NiWN2 [P63/mmc, No. 194] was studied in DFT-r2SCAN, where its volume equals 9.5 Å³/atom.

Within DFT-r2SCAN, orthorhombic perovskite scandium aluminate is found to have an electronic permittivity by r2SCAN of 4.11.

Pb2TiReO6 [P-1, No. 2] was studied in DFT-HSE06, where its calculated least direct gap equals 1.67 eV and its density equals 9.98 g/cm³.

Within r2SCAN+U, Cs3Li2Mn2O8 [Cm, No. 8] is found to have an energy of formation of -1.77 eV/atom.

Within DFT-r2SCAN, Li5NiO4 [Aea2] is found to have a density of 2.79 g/cm³, an energy above competing phases of 57 meV/atom and a cohesive energy of 4.15 eV/atom.

Within DFT-r2SCAN, MgTa2O4 [Pnnm] is found to have an energy of formation of -2.72 eV/atom.

Within DFT-r2SCAN, CsNaRe2O8 [P-3m1, No. 164] is found to have a calculated least direct gap of 4.95 eV.

Within DFT-r2SCAN, Co2AlSi2 [P-3m1, No. 164] is found to have a bulk modulus of 197 GPa.

Within r2SCAN+rVV10, VO2F (vanadium dioxyfluoride) [Pmmn, No. 59] is found to have an energy of formation of -2.60 eV/atom.

Within DFT-r2SCAN, TbCuSn [P63mc, No. 186] is found to have a density of 8.77 g/cm³, an energy above competing phases of -78 meV/atom and a states at Fermi level of 0.12 per eV per atom.

Within r2SCANh, NiAs-type chromium antimonide is found to have a volume of 21.1 Å³/atom. In the lab, it shows a volume of 19.88 Å³/atom (diffraction).

LiCr2RuO6 [R3, No. 146] was studied in DFT-r2SCAN, where its density equals 5.26 g/cm³, its energy above competing phases equals 50 meV/atom and its cohesive energy equals 5.13 eV/atom.

Within RPBE against the same mixture, MoPt2 [Immm, No. 71] (compare: mixture) is found to have an energy in RPBE above the mixture of its competing phases of -68 meV per atom.

La2ZnO2Cl4 [P-4m2, No. 115] was studied in r2SCAN+rVV10, where its energy above competing phases equals 42 meV/atom.

Within DFT-r2SCAN, GdPt2 [Imma, No. 74] is found to have a bulk modulus of 130 GPa.

Lu5YCr2O12 [P1, No. 1] (element: Cr) was studied in PET-OMat, harmonic (on a structure that the potential relaxed and DFT didn't), where its lowest optical phonon at Γ (negative if imaginary) by a learned potential equals 94 cm⁻¹, its highest phonon at Γ without the LO shift by a learned potential equals 629 cm⁻¹, its lowest phonon among the waves that double the cell (negative if imaginary) by a learned potential equals 63 cm⁻¹, its most imaginary phonon (negative, or 0 if there is none) by a learned potential equals 0 cm⁻¹, its top of the phonon spectrum by a learned potential equals 648 cm⁻¹ and its mean phonon frequency by a learned potential equals 329 cm⁻¹.